Calculated properties

K₂Te₂Se in Immm, No. 71 by r²SCAN+rVV10 => mean atomic volume 34 A^3/atom
Ta2MoS6 in Cm by DFT-r2SCAN => mean atomic volume 20 A^3/atom
Li₂NbSbO₆ in C2, No. 5 by DFT-r2SCAN => mean atomic volume 12 A^3/atom
ordered Cs₀.₅K₀.₅Br in Fm3̄m, No. 225 by r²SCAN+rVV10 => mean atomic volume 35 A^3/atom
DyPdGa in Pnma, No. 62 by DFT-r2SCAN => mean atomic volume 19 A^3/atom
KBi in P2₁2₁2₁, No. 19 by r²SCAN+rVV10 => mean atomic volume 40 A^3/atom
LiBa₂CuAs₂ in P6̄m2, No. 187 by DFT-r2SCAN => mean atomic volume 26 A^3/atom
ScZrN₂ in P4/mmm, No. 123 by DFT-PBEsol => mean atomic volume 11 A^3/atom
Na₃Sm₂(BO₃)₃ in Ama2, No. 40 by DFT-r2SCAN => mean atomic volume 12 A^3/atom
ThRhGa in P6̄2m, No. 189 by DFT-r2SCAN => mean atomic volume 20 A^3/atom
ZnGa₂P₃H₃Se in Cmc2₁, No. 36 by DFT-r2SCAN => mean atomic volume 18 A^3/atom
V₃RhH in Amm2, No. 38 by r²SCAN+rVV10 => mean atomic volume 11 A^3/atom
Bi₂InPSe₃ in P3m1, No. 156 by rev-vdW-DF2 => mean atomic volume 28 A^3/atom
Y₂O₂(C₄O₄) in C2/m, No. 12 by r²SCAN+rVV10 => mean atomic volume 13 A^3/atom
calcite-type barium carbonate by r²SCAN+rVV10 => mean atomic volume 17 A^3/atom; vs experimental value: BaCO3 (Pnma): volume 15.23 Å³/atom (298 K, diffraction)
YRhGa₂ in Cmcm, No. 63 by r²SCAN+rVV10 => mean atomic volume 18 A^3/atom
ZrAsTe in Immm, No. 71 by vdW-DF3-opt2 => mean atomic volume 23 A^3/atom
WBeB in P6₃/mmc, No. 194 by DFT-r2SCAN => mean atomic volume 9 A^3/atom
Sc₂ZrO₅ in P1̄, No. 2 by DFT-r2SCAN => mean atomic volume 12 A^3/atom
YCrB₄ in Cmmm, No. 65 by DFT-r2SCAN => mean atomic volume 10 A^3/atom; vs experimental value: YCrB4 (Pbam): volume 9.87 Å³/atom (diffraction)
CuGaSnSe₄ in I4̄, No. 82 by DFT-r2SCAN => mean atomic volume 25 A^3/atom
Sc₂BC₂ in I4/mmm, No. 139 by DFT-r2SCAN => mean atomic volume 12 A^3/atom
Pb₃Hf₂O₇ in Fmm2, No. 42 by DFT-HSE06 => mean atomic volume 16 A^3/atom
caesium hexafluoroplatinate(IV) in P3̄m1, No. 164 by r²SCAN+rVV10 => mean atomic volume 18 A^3/atom